Calculated properties

intermetallic FeCo4Al (C2/m, no. 12)
functional: r²SCAN
compression modulus: 180 GPa

titanium vanadium hydride (TiVH4) (R-3m, no. 166)
functional: GGA-PBEsol
shear modulus G: 57 GPa
Young's modulus (Y): 155 GPa

K2ZnH4 (Pnma)
functional: r²SCAN
shear modulus G: 13 GPa
Young's modulus (Y): 32 GPa

gadolinium dihydride (Fm-3m, no. 225)
functional: r²SCAN
average volume per atom: 12.3 A^3/atom
experimental value: volume = 12.43 Å³/atom (diffraction)